| Compound | Space group | Case | experiment | Method | Remark | Result |
|---|---|---|---|---|---|---|
| Sr3GeO | #62 | - | - | hybrid DFT (HSE06) | - | refractive index n (λ = 193 nm) 1.221; Im(ñ) at 193 nm 1.304 |
| SnGeSe2 | Pmn21 | +0.5% uniaxial strain along [100] | - | GW (G0W0 from PBEsol) | - | calculated direct gap Eg,dir 1.201 eV |
| ScPtAlGe | #63 | - | - | vdW-DF3-opt2 | - | calculated E_gap 0.0 eV |
| cubic trivanadium silicide | - | [110] axis strained by +1%, remaining dimensions unchanged | - | CHGNet 0.3.0 (machine-learned potential) | - | strain energy 0.870 meV atom⁻¹; stress along the uniaxial loading direction (positive for tension) 2.380 GPa |
| ditungsten nitride | #136 | - | - | hybrid DFT (HSE06) | - | calculated E_gap 0.0 eV |
| InBiSe2 | #160 | +0.5% strain applied along the [1-100] axis | - | DFT (LDA) | doubtful: the k-points may have missed a band edge, or a crossing of bands | calculated E_gap 0.3 eV |
| Pb4MnSe2Te3 | #107 | - | - | DFT (r2SCAN) | not the ground state | largest on-site spin moment 4.590 μB |
| ZnSnS3 | #148 | - | - | PET-OMat-S (machine-learned potential) | doubtful: it includes the strain energy of another functional's geometry | E_f -0.4 eV atom⁻¹ |
| Ni2PdCuIn2 | #187 | - | - | r2SCAN+rVV10 | - | atomic volume 15 Å3/atom |
| InFeGaF6 | #5 | 90-degree spiral spin configuration | - | DFT (PBEsol) | - | magnetic moment 0.0 Bohr magnetons per atom |
| MgHg4S4Se | #44 | - | - | DFT (PBEsol) | - | calculated E_gap 0.0 eV |
| In6NSb5 | #25 | - | - | DFT (r2SCAN) | - | crystal density 5.827 g/cm3; mean nearest-neighbour distance 2.611 angstrom; cell parameter a 4.452 angstrom; b lattice parameter 13.58 angstrom; c 6.185 angstrom; average distance from the N site to its 4 nearest neighbors 2.325 angstrom |
| Ta2W2Co | I4/mmm | - | - | r2SCAN+SOC | not the ground state | near-Fermi-level density of states (DOS, window half-width ≈ 0.2 eV) 0.483 states/eV per atom; largest on-site spin moment 1.674 μB; maximum absolute local orbital moment 0.103 μB |
| Mn3Pt | #223 | - | - | MS0 | not the ground state | magnetic moment 1.4 Bohr magnetons per atom |
| WPd7 | I4/mmm | at 3 GPa | - | DFT (r2SCAN) | - | cell parameter a 3.914 angstrom; c 15.42 angstrom; crystal density 13.06 g/cm3; mean nearest-neighbour distance 2.712 angstrom; min. Pd–1NN distance 2.694 angstrom; largest Pd–ligand distance in the first coordination shell 2.824 angstrom |
| LaNiSn | #194 | - | - | rMS-RPBEl | - | near-Fermi-level density of states (DOS, window half-width ≈ 0.2 eV) 1.255 states/eV per atom |
| niobium monoboride | #62 | - | - | hybrid DFT (HSE06) | - | near-Fermi-level density of states (DOS, window half-width ≈ 0.4 eV) 0.178 states/eV per atom |
| SnGeSSe | #6 | applied [100]–[001] shear of +1.5% | - | hybrid DFT (HSE06) | - | electron effective mass 0.29 m₀ |
| ScPt2Cd | #123 | - | - | rMS-RPBEl | - | atomic volume 17 Å3/atom |
| MgSc2Ir | #123 | - | - | DFT (PBEsol) | - | lowest zone-center optical phonon frequency (negative if imaginary) 120.5 1/cm |
| PuCo2Si2 | #69 | +0.75% strain applied along the [100] axis | - | DFT (PBEsol) | - | atomic volume 14 Å3/atom |
| Lu2SbTe | #227 | - | - | DFT (PBEsol) | - | near-Fermi-level density of states (DOS, window half-width ≈ 0.4 eV) 0.368 states/eV per atom |
| C6Cl2N2S4 | P21/c | - | volume 16.90 Å³/atom (293 K, diffraction) | PET-MAD-S 1.6+D3(BJ) (machine-learned potential) | - | atomic volume 16 Å3/atom |
| FeWS2Se2 | #12 | - | - | rVV10 | - | atomic volume 20 Å3/atom |
| C3H5F5NNb | #33 | - | - | HSE06+D3(BJ) | - | calculated E_gap 6.4 eV |
| YMnFeSi2 | #22 | at p = 6 GPa | - | DFT (PBEsol) | - | near-Fermi-level density of states (DOS, window half-width ≈ 0.4 eV) 0.740 states/eV per atom; spin polarization near EF -34.48 %; largest on-site spin moment 1.742 μB |
| monoclinic nickel tungstate | - | - | optical gap 3.0 eV (from a Tauc plot that assumes an indirect gap, at room temperature, by optical absorption, on a platelet of compacted powder) | hybrid DFT (HSE06) | - | calculated E_gap 3.4 eV |
| VNb7 | #123 | - | - | OFR2 | - | atomic volume 17 Å3/atom |
| Sr2IrPt3In4 | #115 | - | - | r2SCAN+SOC | - | near-Fermi-level density of states (DOS, window half-width ≈ 0.2 eV) 0.409 states/eV per atom |
| Ta7Co | #200 | - | - | r2SCAN+rVV10 | - | near-Fermi-level density of states (DOS, window half-width ≈ 0.2 eV) 0.919 states/eV per atom |
| Lu3IrO | R-3c | on the lattice of Sc3IrO | - | DFT (r2SCAN) | - | near-Fermi-level density of states (DOS, window half-width ≈ 0.2 eV) 0.690 states/eV per atom |
| Nb2Ni5Pd5 | Pmmm | - | - | DFT (LDA) | - | calculated E_gap 0.0 eV |